[DFT (PBEsol)] rock-salt BiY: atomic volume = 30.3 Å3/atom
[PET-OMAD-S (machine-learned potential)] NaCl-type CsF, biaxially strained by -3% in the (001) plane: atomic volume = 25.2 Å3/atom [experiment: unstrained CsF (Fm-3m): volume = 27.11 Å³/atom (diffraction)]
[PBEsol+SOC] hexagonal AsMo2N (#187): atomic volume = 12.6 Å3/atom
[PET-OMAD-S (machine-learned potential)] LiAlSi (F-43m): atomic volume = 17.1 Å3/atom [experiment: volume = 17.38 Å³/atom (diffraction)]
[PBE+D3(BJ)] zinc-blende ZnS (F-43m): atomic volume = 19.4 Å3/atom [experiment: volume = 20.51 Å³/atom (diffraction)]
[AM05] Rb (Im-3m): atomic volume = 73.0 Å3/atom [experiment: volume = 88.23 Å³/atom (77 K, diffraction)]
[DFT (PBEsol)] trigonal BGaPSb (#156), biaxially strained by +2% in the (0001) plane: atomic volume = 19.7 Å3/atom
[r2SCAN meta-GGA] cubic NbRh3 (#221): atomic volume = 14.4 Å3/atom [experiment: volume = 14.34 Å³/atom (diffraction)]
[PET-MAD-S 1.6+D3(BJ) (machine-learned potential)] rock-salt CaO (Fm-3m), +3% uniaxial strain along [001]: atomic volume = 13.9 Å3/atom [experiment: unstrained CaO (Fm-3m): volume = 13.92 Å³/atom (300 K, diffraction)]
[DFT (PBEsol)] monoclinic HfS2 (#14): atomic volume = 19.4 Å3/atom
[r2SCAN meta-GGA] hexagonal La2O2S (#164): atomic volume = 19.8 Å3/atom [experiment: volume = 19.70 Å³/atom (diffraction)]
[PET-OMat-S (machine-learned potential)] α-LiAlO2 (R-3m): atomic volume = 8.3 Å3/atom [experiment: LiAlO2 (P41212): volume = 10.43 Å³/atom (345 K, diffraction)]